{"compound": "Ga4Al2P5As", "space_group": "Pmm2", "method": "PBEsol", "volume per atom [Å^3/atom]": 20.6}
{"compound": "GaN", "space_group": "P63/mmc", "method": "HSE06@PBE", "calculated direct gap Eg,dir [eV]": 2.386, "experiment": "GaN (2H, P63mc): band gap 3.39 eV (direct)"}
{"compound": "ordered NiSi0.25Ge0.75", "space_group": "Pm", "system": "-2.4% isotropic strain within the (100) plane", "method": "PET-OMAD-S (machine-learned potential)", "volume per atom [Å^3/atom]": 12.5}
{"compound": "TaWN2", "space_group": "Pmm2", "method": "vdW-DF2", "frequency of the lowest Γ-point optical mode (negative values denote imaginary frequencies) [cm⁻¹]": 118.6}
{"compound": "ZnPbSSe", "space_group": "P3m1", "method": "PET-OMAD-S (machine-learned potential)", "volume per atom [Å^3/atom]": 27.6}
{"compound": "YScF6", "space_group": "P-3m1", "method": "PBEsol", "remark": "doubtful", "hole conductivity effective mass (directional harmonic mean) [mₑ]": 3.107}
{"compound": "beta-K2CO3", "space_group": "C2/c", "method": "PBEsol+D3(BJ)", "electron band mass [mₑ]": 0.58}
{"compound": "Janus SnSSe", "space_group": "P3m1", "method": "PBE0@PBE", "calculated E_gap [eV]": 2.10, "experiment": "SnSSe (alloy, P-3m1): band gap 1.59 eV (nanostructure, diffuse reflectance)"}
{"compound": "Fe2PBi", "space_group": "P-6m2", "system": "at 5 GPa", "method": "PBE", "density of electronic states g(E) within roughly 0.2 eV on either side of the Fermi level [states/eV per atom]": 1.065, "average electron speed at the Fermi level [10⁵ m/s]": 2.208, "degree of spin polarisation around EF [%]": -64.66, "largest atomic spin magnetic moment [μB]": 1.007}
{"compound": "HfSnSe4", "space_group": "C2/m", "system": "+3.6% isotropic strain within the (100) plane", "method": "r2SCAN+rVV10", "calculated E_gap [eV]": 0.29}
{"compound": "rutile CrO2", "space_group": "P42/mnm", "method": "vdW-DF-C09", "magnetic moment per atom [Bohr magnetons per atom]": 0.67, "experiment": "saturation moment per atom 0.67 μB (approximate)"}
{"compound": "TiTaO4", "space_group": "Cmmm", "method": "SevenNet-l3i5 (machine-learned potential)", "volume per atom [Å^3/atom]": 11.5}